DFT results

Formula; Symmetry; Case; Functional; Result; measured
MgZr; P6̄m2; -; DFT-PBE; volume per atom 22.4 Å³ per atom; -
C40 tantalum disilicide; P6₄22; -; DFT-r2SCAN; "crystallographic density D_x 9.11 g cm⁻³; energy relative to competing phases -104 meV atom⁻¹; cohesive energy per atom 6.22 eV per atom; total DOS at the Fermi energy 0.31 per eV per atom"; density = 9.14 g/cm³ (hexagonal, theoretical density)
dicalcium ferrite (Ca₂Fe₂O₅); P4/mmm; -; r2SCAN+U; volume per atom 12.1 Å³ per atom; Ca2Fe2O5 (Pnma): volume = 12.46 Å³/atom (diffraction)
Cs₃NiO₄; P1̄; -; r2SCAN+U; crystallographic density D_x 4.10 g cm⁻³; -
Sr2TeI2; R-3m; -; r2SCAN+rVV10; net spin moment 0.00 Bohr magnetons per atom; -
CaF₆FeLi; P3̄1c; element: Li; DFT-r2SCAN; "mean binding energy of lithium in the compound 5.99 eV per atom; average voltage for full Li extraction 5.99 V; ΔV/V_0 on Li insertion (V_0 = volume of the Li-free host) 0.4 %; energy above competing phases after complete Li removal 24 meV atom⁻¹; theoretical gravimetric energy density (Li-ion cathode) 740 Wh/kg"; -
Mn₄Ni₃O₁₂Y; Im3̄; -; DFT-r2SCAN; volume per atom 9.5 Å³ per atom; -
NaO3; Imm2; -; r2SCAN+rVV10; volume per atom 12.7 Å³ per atom; volume = 13.33 Å³/atom (diffraction)
CmBO₃; P2₁/m; -; r2SCAN+rVV10; volume per atom 11.9 Å³ per atom; -
Cu₄Pd₃Rh; Im3̄m; -; DFT-r2SCAN; net spin moment 0.15 Bohr magnetons per atom; -
GdPtSi; P6̄m2; -; DFT-r2SCAN; "crystallographic density D_x 10.31 g cm⁻³; energy relative to competing phases 34 meV atom⁻¹; cohesive energy per atom 5.98 eV per atom; total DOS at the Fermi energy 0.66 per eV per atom"; -
CoH₃O₅Ti; P1; -; r2SCAN+rVV10; heat of formation -1.79 eV per atom; -
FFe₂O₄Si; P1̄; -; r2SCAN+U; volume per atom 11.8 Å³ per atom; -
Au₂GdLiP₂; P3̄m1; -; DFT-r2SCAN; "modulus of rigidity 25 GPa; elastic modulus 68 GPa"; -
Fe₂O₅P; I4₁md; -; r2SCAN+U; "crystallographic density D_x 4.11 g cm⁻³; energy relative to competing phases 3 meV atom⁻¹"; Fe2O5P (α, Pnma): density = 4.039 g/cm³ (single crystal)
LiFe6Zn2Ge4; P6/mmm; -; DFT-r2SCAN; heat of formation -0.02 eV per atom; -